DFT results

## calcium lanthanum silver fluoride Ca2LaAgF8 (I4/mmm, No. 139), neutral vacancy on the Ca sublattice (V_{Ca}), 24-site supercell
hybrid DFT (HSE06) results
calculated largest spacing between adjacent energy levels near the Fermi level: 4.413 eV
calculated energy gap between occupied and unoccupied states: 2.751 eV
total magnetic moment per cell: 2 μB
maximum spin magnetic moment on a single atom: 0.665 μB

## In2S3Si (P-1, No. 2), neutral antisite S on the In sublattice (S_{In}) (1-fold site), 36-site supercell
optB86b-vdW results
calculated largest spacing between adjacent energy levels near the Fermi level: 1.076 eV
calculated energy gap between occupied and unoccupied states: 0.000 eV

## TlSe-type InGaTe2 (I4/mcm), Nb substituting for Ga, 1 in 8
r2SCANh results
calculated largest spacing between adjacent energy levels near the Fermi level: 0.227 eV
calculated energy gap between occupied and unoccupied states: 0.227 eV
maximum spin magnetic moment on a single atom: 1.447 μB

## Li3PS4 (Pmn21), Br substituting for S (site 2 of 3), 1 in 16
hybrid DFT (HSE06) results
calculated largest spacing between adjacent energy levels near the Fermi level: 1.631 eV
calculated energy gap between occupied and unoccupied states: 1.631 eV
total magnetic moment per cell: 1 μB
maximum spin magnetic moment on a single atom: 0.278 μB

## InGa7P6As2 (Cm), Al substituting for Ga (site 4 of 7), 7.14% Al
B3LYP results
remark: doubtful: the cell isn't fully relaxed
calculated largest spacing between adjacent energy levels near the Fermi level: 1.934 eV
calculated energy gap between occupied and unoccupied states: 1.934 eV

## strontium tin oxide Sr2SnO4 (P4_2/ncm, No. 138)
evGW0@r2SCAN results
calculated largest spacing between adjacent energy levels near the Fermi level: 5.165 eV
calculated energy gap between occupied and unoccupied states: 5.165 eV
measured: Sr2SnO4 (Cmce): optical gap = 4.6 eV (roughly, at an unstated temperature, by optical absorption)

## cadmium zinc telluride CdZnTe2 (Cm, No. 8), In substitutional on Zn (In_{Zn}) (site 3 of 4), 1 of 12 replaced
hybrid DFT (HSE06) results
remark: doubtful: the cell, or its vacuum, may be too small for this result
calculated largest spacing between adjacent energy levels near the Fermi level: 1.130 eV

## silver gold aluminum oxide AgAuAl2O4 (P-6m2, No. 187), neutral antisite Ag on the Al sublattice (Ag_{Al}), 32-site supercell
r2SCAN0 results
calculated largest spacing between adjacent energy levels near the Fermi level: 1.406 eV
calculated energy gap between occupied and unoccupied states: 0.000 eV
total magnetic moment per cell: 0.000 μB
maximum spin magnetic moment on a single atom: 0.000 μB

## thallium lead telluride Tl4PbTe3 (I4/mcm, No. 140), Cl substitutional on Te (Cl_{Te}) (8-fold site), 1 of 12 replaced
hybrid DFT (HSE06) results
calculated largest spacing between adjacent energy levels near the Fermi level: 0.572 eV
calculated energy gap between occupied and unoccupied states: 0.000 eV
measured: undoped Tl4PbTe3 (tetragonal, I4/mcm): band gap = 0.19 eV (single crystal, ellipsometry / UV-vis diffuse reflectance)

## lithium strontium silver oxide LiSr2AgO4 (P4/mmm, No. 123), neutral vacancy on the Sr sublattice (V_{Sr}), 32-site supercell
MS-PBEl results
calculated largest spacing between adjacent energy levels near the Fermi level: 0.985 eV
calculated energy gap between occupied and unoccupied states: 0.000 eV

## Cd2S5Te2Zn5 (R3m, No. 160), As substitutional on S (As_{S}) (site 1 of 5), 1 of 15 replaced
hybrid DFT (HSE06) results
remark: doubtful
calculated largest spacing between adjacent energy levels near the Fermi level: 1.210 eV

## SrYAgSe3 (P21/m), neutral Ag-on-Sr antisite, 24-atom cell
hybrid DFT (HSE06) results
calculated largest spacing between adjacent energy levels near the Fermi level: 1.647 eV
calculated energy gap between occupied and unoccupied states: 0.000 eV

## CaC2-III (C2/m)
PBE0-1/3 results
calculated largest spacing between adjacent energy levels near the Fermi level: 4.917 eV
calculated energy gap between occupied and unoccupied states: 4.917 eV

## Ge2N4Sn (I-42d, No. 122), neutral vacancy on the N sublattice (V_{N}), 28-site supercell
r2SCAN+rVV10 results
calculated largest spacing between adjacent energy levels near the Fermi level: 0.558 eV
calculated energy gap between occupied and unoccupied states: 0.178 eV

## CaGeO3 perovskite (Pnma, No. 62), Pt substitutional on Ca (Pt_{Ca}), 1 of 8 replaced
hybrid DFT (HSE06) results
calculated largest spacing between adjacent energy levels near the Fermi level: 2.162 eV
calculated energy gap between occupied and unoccupied states: 2.162 eV

## Ga3Al3AsSb5 (Pm), In substituting for Ga (site 1 of 3), 1 in 6
DFT (PBEsol) results
calculated largest spacing between adjacent energy levels near the Fermi level: 0.282 eV
calculated energy gap between occupied and unoccupied states: 0.282 eV

## Ge6SSe3Te2 (P1, No. 1)
hybrid DFT (HSE06) results
calculated largest spacing between adjacent energy levels near the Fermi level: 0.751 eV
calculated energy gap between occupied and unoccupied states: 0.751 eV

## Bi2BrIO2, free-standing 2D crystal
hybrid DFT (HSE06) results
calculated largest spacing between adjacent energy levels near the Fermi level: 2.274 eV
calculated energy gap between occupied and unoccupied states: 2.274 eV

## SrGa2Se2Te2 (Cccm), I substituting for Se, 1 in 8
hybrid DFT (HSE06) results
calculated largest spacing between adjacent energy levels near the Fermi level: 1.637 eV
calculated energy gap between occupied and unoccupied states: 0.000 eV

## Cd5PbS3Se3 (Cm, No. 8), neutral vacancy on the Cd sublattice (V_{Cd}) (site 3 of 5), 36-site supercell
hybrid DFT (HSE06) results
calculated largest spacing between adjacent energy levels near the Fermi level: 0.594 eV
calculated energy gap between occupied and unoccupied states: 0.460 eV
total magnetic moment per cell: 2 μB
maximum spin magnetic moment on a single atom: 0.283 μB

## mcbirneyite (Cu3O8V2)
GW (G0W0 from r2SCAN) results
calculated largest spacing between adjacent energy levels near the Fermi level: 2.252 eV
calculated energy gap between occupied and unoccupied states: 2.252 eV
measured: band gap = 2.18 eV (powder, diffuse reflectance)

## lithium mercury bromide Li2HgBr4 (P-42m, No. 111), neutral vacancy on the Li sublattice (V_{Li}), 28-site supercell
hybrid DFT (HSE06) results
calculated largest spacing between adjacent energy levels near the Fermi level: 2.835 eV
calculated energy gap between occupied and unoccupied states: 0.038 eV
total magnetic moment per cell: 1 μB
maximum spin magnetic moment on a single atom: 0.175 μB

## Mg2STe (I-42d, No. 122), neutral antisite Te on the S sublattice (Te_{S}), 32-site supercell
DFT (PBEsol) results
calculated largest spacing between adjacent energy levels near the Fermi level: 2.232 eV
calculated energy gap between occupied and unoccupied states: 2.232 eV

## MgCd2HgTe4 (Pm), neutral Te vacancy (next to 1 Cd, 1 Hg and 2 Mg), 32-atom cell
sX-LDA results
calculated largest spacing between adjacent energy levels near the Fermi level: 1.347 eV
calculated energy gap between occupied and unoccupied states: 1.347 eV